DFT results

HSE predicts that Cd4OS3 in Pmn21 (+3% uniaxial strain along [100], other dimensions held) has a calculated band gap of 1.76 eV. GGA-PBEsol predicts that β′-CdAg (biaxially strained by +2.25% in the (001) plane) has a volume of 18.1 Å³ per atom. Experimentally, unstrained CdAg (Pm-3m) has a volume of 18.46 Å³/atom (diffraction). HSE predicts that ZnAl4As4S in R3m has a calculated band gap of 2.14 eV. MACE-MPA-0+D3(BJ) (machine-learned potential) gives HfBaAs₂O₈ in P3̄m1 a bulk modulus of 65 GPa. PET-MAD-S 1.6 (machine-learned potential) gives Bi₄Mg₄CaBa in Cmme a bulk modulus of 36 GPa. SevenNet-l3i5 (machine-learned potential) predicts that Ga₃Cu₂Mg₂ in C2/m has a shear modulus (Hill average) of 15.79 GPa, a Young's modulus (Hill average) of 43.93 GPa, a Poisson's ratio (Hill average) of 0.391, a longitudinal speed of sound in a polycrystal of 3.999 km/s, a transverse speed of sound in a polycrystal of 1.693 km/s and an elastic Debye temperature of 223.6 K. GGA-PBEsol gives HfNb2P in Cmcm (+4.5% biaxial strain in the (001) plane) a density of states within about 0.2 eV of the Fermi level of 0.464 states/eV per atom, an energy relative to the unstrained cell of 59.62 meV/atom and a mean in-plane stress, positive in tension of 11.88 GPa. HSE gives TiRuSi in Pnma (+1% uniaxial strain along [010]) a volume of 14.3 Å³ per atom. Experiment gives unstrained TiRuSi (Ima2) a volume of 14.16 Å³/atom (diffraction). r²SCAN predicts that Al₃GaInY₂N₇ in Cm has a volume of 13.2 Å³ per atom. r²SCAN gives Sn₂ZnTi₅ in I4/mmm (keeping the Ti₅ZnGa₂ lattice) a calculated band gap of 0.00 eV. MGGAC predicts that VTiO₄ in I4₁md (ε = +2% along [100], all other strain components zero) has a density of states within about 0.4 eV of the Fermi level of 0.178 states/eV per atom, a spin polarisation near the Fermi level of 99.93 % and a largest spin moment on one atom of 1.158 μB. r2SCAN+rVV10 gives C₁₀H₁₀F₆ClN₂P in C2/m ([100], [010] shear strain component = +3%) an energy relative to the unstrained cell of 0.045 meV/atom and a shear stress of 0.045 GPa. LDA gives Pt₂TaSnSe₈ in P2/m (remark: doubtful: it includes the strain energy of another functional's geometry) a formation energy of -0.40 eV per atom. SevenNet-0 (machine-learned potential) predicts that W₂NiCoP₄ in P3̄m1 ([0001], [11̄00] shear strain component = +3%) has an energy relative to the unstrained cell of 3.354 meV/atom and a shear stress of 2.680 GPa. PET-OMat-S (machine-learned potential) predicts that AlGa₄CuTe₈ in P4̄2m (+1.5% uniaxial strain parallel to [001]) has a volume of 31.5 Å³ per atom. HSE predicts that wurtzite GaAs has a lattice constant a of 4.002 Å, a lattice constant c of 6.593 Å, a density of 5.254 g/cm³, a mean distance to the nearest neighbour of 2.455 Å, a shortest distance from As to its first shell of neighbours of 2.455 Å and a longest distance from As to its first shell of neighbours of 2.467 Å. In experiments on it, a = 3.989, c = 6.564 Å (powder). In experiments on GaAs (cubic, F-43m), the density is 5.307 g/cm³ (single crystal). r²SCAN gives Al₄Cu₂Ag in R3̄m (under 8 GPa pressure) a density of states within about 0.2 eV of the Fermi level of 0.254 states/eV per atom. HSE gives TaLi₇O₆ in R3 (biaxially strained by -0.5% in the (101̄0) plane) a lattice constant c of 14.50 Å, a density of 4.248 g/cm³, a mean distance to the nearest neighbour of 1.912 Å, a shortest distance from O to its first shell of neighbours of 1.848 Å, a longest distance from O to its first shell of neighbours of 2.080 Å and a strain normal to the (10-10) plane of 0.400 %. MACE-MPA-0 (machine-learned potential) gives C₁₄H₁₄Cl₂N₂OHg in P1̄ (remark: doubtful: it includes the strain energy of another functional's geometry) a formation energy of -0.25 eV per atom. SevenNet-l3i5 (machine-learned potential) predicts that NiFe₇ in Fm3̄m (remark: not the ground state) has a lowest optical phonon at the zone centre (negative if imaginary) of 100.5 cm⁻¹. GGA-PBEsol gives In₅BP₆ in C2/m (under 20 GPa pressure) a lattice constant a of 18.40 Å, a lattice constant b of 3.554 Å, a lattice constant c of 6.240 Å, a density of 6.680 g/cm³, a mean distance to the nearest neighbour of 2.340 Å and a shortest distance from In to its first shell of neighbours of 2.506 Å. r2SCAN+SOC gives Ag₄HfSc₃ in P4/mmm a density of states within about 0.2 eV of the Fermi level of 0.893 states/eV per atom. GGA-PBEsol predicts that SnBa₂As₂ in Immm has a formation energy of -0.87 eV per atom. GGA-PBEsol predicts that Si₂C₃ in C2/m (+2% uniaxial strain parallel to [100]) has a calculated smallest direct gap of 1.401 eV.